Calculated properties

At the DFT (PBE) level, CaReMnB6 in Imm2 (treated as non-magnetic) shows an average volume per atom of 9.6 Å^3/atom. According to DFT (r2SCAN), chalcopyrite silver aluminum selenide has an average volume per atom of 24.6 Å^3/atom. Measurements on it find a volume of 23.83 Å³/atom (diffraction). At the r2SCAN+rVV10 level, NaCaBi in P6_3/mmc shows an average volume per atom of 29.4 Å^3/atom. At the r2SCAN+U level, Na4Tl3FeO8 in C2/m shows an average volume per atom of 12.8 Å^3/atom.